HSE06 run on ordered PbS0.5Se0.5 (space group Pm), substitutional As impurity at the Se site (As_Se), 25% As substitution finished: computed max. energy gap near E_F = 0.335 eV, computed gap between the highest occupied and lowest unoccupied levels = 0.000 eV; vs experiment: undoped PbS0.5Se0.5 (alloy, Fm-3m): band gap = 0.33 eV (300 K)
HSE06@PBE run on c-BN finished: computed E_g = 5.85 eV; vs experiment: band gap = 6.4 eV (cubic)
LDA run on (110)-oriented fluorite-type SrCl2 surface (space group Fm-3m), 22.0-Å-thick slab finished: valence band maximum below the vacuum level = 6.37 eV
WC run on CaCu5-type LaCu5 (space group P6/mmm) finished: density of states within about 0.4 eV of the Fermi energy = 0.624 states/eV per atom
MACE-MPA-0 (machine-learned potential) run on 4H(b)-TaSe2 (remark: doubtful: it includes the strain energy of another functional's geometry) finished: E_form = -0.79 eV per atom
PBE run on ordered Ba0.5Sr0.5HfO3 (space group Fm-3m) (remark: doubtful) finished: direction-averaged hole mass m_h (harmonic mean) = 1.268 m0
PBEsol run on (111)-oriented beta-PbF2 surface, 3.4-Å-thick slab finished: valence band maximum below the vacuum level = 6.73 eV
PBE+D3 run on (10-11)-oriented SnP3 surface (space group R-3m), 10.9-Å-thick slab (remark: doubtful: it includes the strain energy of another functional's geometry) finished: E_surf = 0.60 J/m2
PBEsol run on Li2HfO3 (space group C2/c), (010) surface, 13.4 Å film finished: mean nearest-neighbor separation = 1.990 Å, film thickness t from the outermost nuclear positions = 12.22 Å, smallest interatomic separation = 1.946 Å
r2SCAN run on ordered Sn0.125Si0.875C (space group Pm), neutral Si vacancy (V_Si) (site 7 of 7), vs. pure elements, 32 atoms/cell (remark: doubtful: it includes the strain energy of another functional's geometry) finished: defect formation enthalpy ΔH_f = 7.35 eV
vdW-DF run on CaMn2Se4 (space group Fd-3m) (remark: not the ground state; doubtful: it includes the strain energy of another functional's geometry) finished: E_form = -0.81 eV per atom
AM05 run on Ta3SbO10 (space group Pm), neutral O vacancy (V_O) (site 8 of 10), vs. pure elements, 28 atoms/cell (remark: doubtful: it includes the strain energy of another functional's geometry) finished: defect formation enthalpy ΔH_f = 1.35 eV
PBE+D3(BJ) run on TaWSSe3 (space group P3m1), substitutional Nb impurity at the W site (Nb_W), 25% Nb substitution finished: density of states within about 0.4 eV of the Fermi energy = 0.473 states/eV per atom
r2SCAN+rVV10 run on SnSi5C6 (space group P3m1), neutral Si-on-Sn antisite, 48-atom cell, from the pure elements (remark: doubtful: it includes the strain energy of another functional's geometry) finished: defect formation enthalpy ΔH_f = -3.41 eV
MACE-MPA-0+D3(BJ) (machine-learned potential) run on ordered W0.5Mo0.5Se2 (space group P-6m2), neutral Mo vacancy (V_Mo), vs. pure elements, 24 atoms/cell finished: defect formation enthalpy ΔH_f = 3.90 eV
optB86b-vdW run on (0001)-oriented LiHg3 surface (space group P6_3/mmc), 4.7-Å-thick slab finished: density of states within about 0.2 eV of the Fermi energy = 0.421 states/eV per atom
r2SCAN run on SiGe5N8 (space group I-4), neutral Ge vacancy (site 1 of 2), 28-atom cell finished: total spin magnetic moment of the cell = 4 Bohr magnetons, largest local magnetic moment (spin contribution) = 0.560 Bohr magnetons
r2SCAN+rVV10 run on Sn2Sb2Te5 (space group R3m) finished: unit-cell edge length a = 4.339 Å, cell length c = 54.86 Å
PBEsol run on (0001)-oriented hexagonal Rb3Sb surface (space group P6_3/mmc), 22.3-Å-thick slab finished: E_surf = 0.17 J/m2
PBE run on Sn2Pb3Si3 (space group Pm) finished: cell volume per atom = 32.4 Å³ per atom
LAK run on (010)-oriented BiSbSeTe2 surface (space group Cm), 8.5-Å-thick slab finished: conduction band minimum below the vacuum level = 4.13 eV
HSE06@PBE run on (11-20)-oriented NaYS2 surface (space group R-3m), 3.9-Å-thick slab finished: valence band maximum below the vacuum level = 6.30 eV
r2SCAN+rVV10 run on FeI2 (space group P-3m1), neutral H interstitial defect (H_i), 24-atom cell, I-rich growth conditions (remark: doubtful: it includes the strain energy of another functional's geometry) finished: defect formation enthalpy ΔH_f = 0.77 eV
PBE run on (001)-oriented Mg2AgCuAs2 surface (space group P-4m2), 19.9-Å-thick slab finished: E_surf = 0.50 J/m2
PBEsol run on hexagonal Na3Sb (space group P63/mmc) finished: unit-cell edge length a = 5.304 Å, cell length c = 9.430 Å, D_calc = 2.757 g/cc, mean nearest-neighbor separation = 3.100 Å, smallest interatomic separation = 3.063 Å; vs experiment: a = 5.36, c = 9.5 Å (α, hexagonal), density = 2.68 g/cm³ (hexagonal, calculated from X-ray cell)
HSE06+D3(BJ) run on ordered Ga0.5Al1.5O3 (space group R3) finished: computed max. energy gap near E_F = 6.714 eV, computed gap between the highest occupied and lowest unoccupied levels = 6.714 eV; vs experiment: Ga0.5Al1.5O3 (alloy, R-3c): band gap = 7.88 eV (film, XPS energy-loss onset)
LDA run on (110)-oriented Fe surface (space group Fm-3m), 3.6-Å-thick slab (remark: doubtful) finished: density of states within about 0.2 eV of the Fermi energy = 2.264 states/eV per atom
LDA run on ordered Mg0.5Cd0.5Sc2Al (space group R-3m), substitutional Li impurity at the Mg site (Li_Mg), site fraction 1/4 finished: substitution energy = 0.21 eV
LDA run on ordered SnS1.5Se0.5 (space group Cm), two-dimensional (2D) nanosheet, 1L (remark: doubtful: it includes the strain energy of another functional's geometry) finished: E_form = -0.42 eV per atom
PBE+D3(BJ) run on TiSnS4 (space group P2/m), sheet, 2 layers finished: mean nearest-neighbor separation = 2.465 Å, vertical distance between the top and bottom atoms = 8.606 Å, average interlayer spacing = 5.678 Å
PBE run on Zr4C3N (space group R-3m), (11-20) surface, 6.6 Å film finished: E_surf = 3.01 J/m2
PBEsol run on (100)-oriented CoCu surface (space group C2/m), 10.1-Å-thick slab finished: E_surf = 1.98 J/m2